Sc2CrMnCSi2 [Cm], Cm order with 33% unlike pairs | AM05 (remark: doubtful: it includes the strain energy of another functional's geometry) | total energy with respect to the Cm configuration with 100% unlike-atom pairs -9.884 meV per atom
SrYFe2O5 [P4/mmm] | LAK | magnetic moment 0.99 μB per atom
AuIn2 [Pnma] | r2SCAN meta-GGA | volume per atom 22.5 Å3/atom; vs measured: AuIn2 (Fm-3m): volume 22.91 Å³/atom (diffraction)
IrTeF [P3m1] | DFT-LDA (remark: doubtful: it relaxed to a cell whose proportions differ from the given one's by over 8%) | calculated bandgap 0.21 eV
Sr3Ta2TiO9 [P-3m1], -1.6% uniaxial strain along [11-20] | DFT-LDA | N(E) within ~0.4 eV of EF 0.204 states/eV per atom | strain energy Es 2.506 meV per atom | σ (uniaxial, tension positive) -4.105 GPa
ordered Hf3Ge0.5Si0.5 [Pm-3] | PET-OMAD-S (machine-learned potential) | lowest zone-center optical phonon frequency (negative if imaginary) 67.67 1/cm
SrPbO3 [I4/mcm] | r2SCAN meta-GGA | reciprocal of the direction-averaged inverse hole effective mass 0.594 mₑ
InFeGaF6 [C2], spins up-up-down-down | WC | maximum local spin moment 3.634 μ_B | relative energy ΔE (FM start = 0) 0.589 meV per Fe atom